Computed values

crystal & symmetry & case & method & calculated band gap [eV] & observed \\
\hline
cobalt nickel lead germanide (Co2Ni2PbGe) & P3m1, No. 156 & - & r²SCAN & 0.00 & - \\
ScBN2 & P3m1, No. 156 & - & HSEsol & 3.22 & - \\
ordered W0.5Mo0.5SSe & P3m1, No. 156 & (0001) in-plane biaxial strain of -1% & PBE+D3(BJ) & 0.73 & W0.5Mo0.5SSe (alloy, P63/mmc): optical gap = 1.74 eV (nanostructure, UV-Vis absorbance) \\
double perovskite cesium sodium yttrium fluoride & - & - & PBE & 6.89 & - \\
Ge3SiO8 & P2/m & +1.6% uniaxial strain along [001] & HSE06@PBE & 3.64 & - \\
GeSb2STe3 & - & sheet & r²SCAN & 0.59 & - \\
AlTaO4 (aluminium tantalate) & Cmc21, No. 36 & (001) in-plane biaxial strain of +1.5%, no out-of-plane cell relaxation & r²SCAN & 3.71 & - \\
lead cadmium selenide (PbCdSe2) & R-3m, No. 166 & - & revPBE & 0.64 & - \\
GeSi2C3 & P3m1 & on the lattice of SnSi2C3 & PBEsol & 1.33 & - \\
tetragonal PbTiO3 & P4mm & at 4 GPa & PBE0 & 3.51 & - \\
ordered AlAs0.25P0.75 & P-43m, No. 215 & using the Ga4AsP3 cell parameters & PBE0@PBE & 2.61 & - \\
cubic BaZrO3 & Pm-3m & -0.8% uniaxial strain along [110] & HSE06@PBE & 5.00 & unstrained BaZrO3 (cubic perovskite, Pm-3m): band gap = 5.3 eV \\